At the GGA-PBE level, Mg3SnSi2N6 (P31m, trigonal) shows a calculated smallest direct gap of 0.405 eV.

According to PET-OMAD-S (machine-learned potential), Ca3SiO (Imma, orthorhombic) (under biaxial strain of +2% in the (001) plane) has an elastic strain energy of 6.945 meV atom⁻¹ and an average in-plane stress (tensile positive) of 2.658 GPa.

According to GGA-PBEsol, rhombohedral V2O3 ([11-20]–[1-100] shear strain: +1.5%) has a calculated E_gap of 0.00 eV. Measurements on unstrained V2O3 (monoclinic, C2/c) find an optical gap of 0.66 eV (low-temperature insulating phase).

At the PET-OMat-S (machine-learned potential) level, Na2Be3S4 (P-6m2, hexagonal) shows an E_form of -0.96 eV/atom.

According to GGA-PBEsol, TaNbCo4 (F-43m) (+2% uniaxial strain along [001], other dimensions held) has a magnetic moment per atom of 0.15 μ_B/atom.

According to HSE06 hybrid DFT, MgCr4Se8 (R3m) (on the lattice of MgCr4S8) has a magnetic moment per atom of 0.80 μ_B/atom.

According to GGA-PBEsol, W3GeSi5 (Fmm2, orthorhombic) (at p = 5 GPa) has a volume per atom of 13.3 Å^3/atom.

According to SevenNet-l3i5 (machine-learned potential), Ca3CdF8 (Cmmm, orthorhombic) has a volume per atom of 14.0 Å^3/atom.

According to DFT-LDA, γ-Zn3P2O8 (P2_1/c, monoclinic) (under uniaxial strain of -1% in the [010] direction) has a volume per atom of 11.6 Å^3/atom. As measured, unstrained Zn3P2O8 (C2/c) has a volume of 12.80 Å³/atom (diffraction).

At the GGA-PBE level, SnSi7C8 (P3m1) (+2.25% shear strain between [11-20] and [0001]) shows an electron effective mass m* of 0.41 mₑ.

At the HSE06@PBE level, a sheet of Sb2SSeI2 (strained -1.5% along both in-plane axes) shows an electron affinity of 4.08 eV.

At the GGA-PBE level, rutile HfO2 shows an ε_s of 28.3. In experiments on HfO2 (phase not stated), the static permittivity is 25 (298 K).

At the DFT-LDA level, ScBi2GaO6 (R-3, rhombohedral) (under biaxial strain of -1% in the (0001) plane) shows a directionally averaged hole effective mass (harmonic mean) of 1.565 mₑ.

According to r²SCAN+D3(BJ), W4Se3Te5 (Pm, monoclinic) (under biaxial strain of +1.5% in the (001) plane) has a maximum first-shell bond length around tungsten of 2.881 Å and a (001) out-of-plane strain of -1.253 %.

At the HSE06 hybrid DFT level, Zn2GaAl3O8 (R-3m) (on the lattice of Zn2InAl3O8) shows a calculated smallest direct gap of 4.896 eV.

According to GGA-PBE, W3Mo (Pm-3n, cubic) has a density of states within about 0.2 eV of the Fermi energy of 0.342 states/eV per atom.

According to r2SCAN meta-GGA, NiSi (Pmmn, orthorhombic) (+2.4% uniaxial deformation along [010], cell otherwise fixed) has a calculated E_gap of 0.00 eV. As measured, unstrained NiSi (Pnma) has a band gap of 0 eV (a metal, no gap).

According to BLYP, Pt3Ni5Ge3Si5 (Pm) (remark: doubtful: it includes the strain energy of another functional's geometry) has an E_form of -0.21 eV/atom.

According to CHGNet 0.3.0 (machine-learned potential), HfZrO4 (P-4m2, tetragonal) (at p = 4 GPa) has a lowest zone-center optical phonon frequency (negative if imaginary) of -56.96 cm-1.

At the SCAN level, ZrSnO4 (Pc, monoclinic) shows a calculated E_gap of 3.35 eV.

According to r2SCAN meta-GGA, Lu8Te (P-62m, hexagonal) (under uniaxial strain of -3% in the [11-20] direction) has an a-axis lattice constant of 8.936 Å, a lattice parameter c of 3.713 Å, a mass per unit volume of 10.07 g/cm3, a nearest-neighbor distance averaged over all atoms of 3.167 Å, a minimum first-shell distance around Te of 3.054 Å and a maximum first-shell bond length around tellurium of 3.713 Å. Measurements on unstrained Lu8Te (P-62m) find a = 9, c = 3.687 Å (diffraction).

According to GGA-PBE, rock-salt TiN (Fm-3m, cubic) (under biaxial strain of +2.25% in the (001) plane) has a mass per unit volume of 5.179 g/cm3, a nearest-neighbor distance averaged over all atoms of 2.104 Å, a minimum first-shell distance around N of 2.104 Å, a maximum first-shell bond length around nitrogen of 2.171 Å and a (001) out-of-plane strain of -0.949 %. When unstrained TiN (face-centred cubic, Fm-3m) is measured, the density is 5.4 g/cm³ (298 K).

According to GGA-PBE, SrHCl (P6_3/mmc, hexagonal) has an electron effective mass m* of 0.80 mₑ.

At the GGA-PBEsol level, LiNbO2 (P63/mmc) (-2% biaxial strain in the (11-20) plane) shows a calculated E_gap of 1.48 eV.